Simulation summary

Ca4SeTe3 in Cmmm | PET-MAD-S 1.6 (machine-learned potential) | atomic volume: 31 Å³/atom
Sn2Cd3Hg3Se2Te6 in P1 | HSE | atomic volume: 33 Å³/atom
strontium platinum cobalt silicide Sr2PtCoSi2 in No. 115, biaxially strained by +1.6% in the (001) plane | OFR2 | atomic volume: 23 Å³/atom
Heusler FeCo2Ga, pressurized to 6 GPa | GGA-PBEsol | atomic volume: 11 Å³/atom [measured: FeCo2Ga (Fm-3m) at ambient pressure: volume 11.80 Å³/atom (diffraction)]